Simulation summary

1. tin platinum sulfide (SnPtS4) (P2/m, no. 10): PET-MAD-S 1.6+D3(BJ) (machine-learned potential) formation energy -0.6 eV per atom
2. Sr2TiSnO6 (P4/mmm): DFT (r2SCAN) calculated band gap 2.4 eV
3. Zr3Nb3Ga2 intermetallic (Pmm2, no. 25), on the lattice of Ta3Nb3Ga2: DFT (PBEsol) mean distance to the nearest neighbour 2.622 Å, mean distance from the Zr site to its 14 nearest neighbours 2.979 Å
4. willemite-II Si3N4 (I-43d, no. 220): BLYP volume 10 Å³ per atom; vs measured: Si3N4 (P63/m): volume = 10.39 Å³/atom (150 K, diffraction)
5. niobium manganese carbide (Nb7Mn6C8) (P6/m, no. 175): DFT (PBE) largest spin moment on one atom 1.230 μB
6. anti-CdI2-type Ti2O, at 6 GPa: DFT (PBE) calculated band gap 0.0 eV
7. gadolinium vanadium germanide (GdV2Ge2) (I4/mmm, no. 139): PET-OMat-S (machine-learned potential) formation energy -0.5 eV per atom
8. tin lead silicide (SnPb5Si2) (P3m1, no. 156): PW91 density of states within about 0.2 eV of the Fermi level 0.256 states/eV per atom
9. SnSiO4 (P2_1, no. 4), +2.4% uniaxial strain along [100]: HSE06@PBE calculated smallest direct gap 4.448 eV
10. TaMo2ReS8 (Pmm2): r²SCAN+D3(BJ) electron effective mass 0.68 electron masses
11. tantalum niobium nitride (TaNbN) (Cm, no. 8), +0.8% biaxial strain in the (001) plane: DFT (PBE) calculated band gap 0.0 eV
12. SnGeBi4Te8, ultrathin sheet, +2% uniaxial strain in its plane, at right angles to a shortest lattice vector: PET-OMAD-S (machine-learned potential) energy relative to the unstrained cell 1.415 meV/atom, uniaxial stress, positive in tension 0.971 N/m
13. Mn6Cd2CN (P4/mmm, no. 123): DFT (r2SCAN) density of states within about 0.2 eV of the Fermi level 0.363 states/eV per atom, spin polarisation near the Fermi level -31.81 %, largest spin moment on one atom 3.576 μB
14. Ru2IrNi intermetallic (Pmm2, no. 25), +0.5% uniaxial strain along [100]: AM05 calculated band gap 0.0 eV
15. Cs (Im-3m, no. 229), -1.5% biaxial strain in the (111) plane: DFT (LDA) density of states within about 0.2 eV of the Fermi level 1.270 states/eV per atom, mean Fermi velocity 5.293 10⁵ m/s
16. zinc-blende CdSe, at 2 GPa: Stillinger-Weber (force field) (remark: without LO-TO splitting) highest zone-center phonon 268 cm⁻¹; vs measured: CdSe (zincblende, F-43m) at ambient pressure: zone-centre TO phonon = 169 cm⁻¹ (300 K)